Within revTPSS, Pd2Al (space group Pnma) is found to have an atomic volume of 14.2 Å3/atom.
δ-dinickel silicide was studied in vdW-DF-cx, where its atomic volume equals 10.7 Å3/atom. In experiments on it, the volume is 10.87 Å³/atom (diffraction).
KEuSiS4 (space group #4) was studied in HSE06+D3, where its atomic volume equals 23.6 Å3/atom. In experiments on KEuSiS4 (P21), the volume is 24.64 Å³/atom (170 K, diffraction).
Within PET-OMat (a learned potential that was trained on PBE), at its own relaxed structure and not DFT's, Hf5Sn3 (space group P63/mcm) is found to have an atomic volume of 22.1 Å3/atom. Measurements on Hf5Sn3 (P63/mcm) find a volume of 21.79 Å³/atom (diffraction).
Cu2ZnSiS4 (space group Pmn21) was studied in B3LYP, where its atomic volume equals 19.2 Å3/atom. Experiment gives it a volume of 18.26 Å³/atom (296 K, diffraction).
ε-Cu3Sn (space group #63) was studied in r2SCAN+D3, where its atomic volume equals 13.7 Å3/atom. Experiment gives Cu3Sn (Cmcm) a volume of 14.29 Å³/atom (293 K, diffraction).
Within AFQMC, rutile magnesium difluoride (space group #136) (geometry optimized with r2SCAN) (remark: in a supercell of 12 atoms, carried to the infinite crystal by the RPA) is found to have an atomic volume of 10.9 Å3/atom. As measured, MgF2 (P42/mnm) has a volume of 10.73 Å³/atom (diffraction).
Within RPBE, rutile titanium(IV) oxide (space group #136) is found to have an atomic volume of 10.9 Å3/atom. Measurements on it find a volume of 10.40 Å³/atom (diffraction).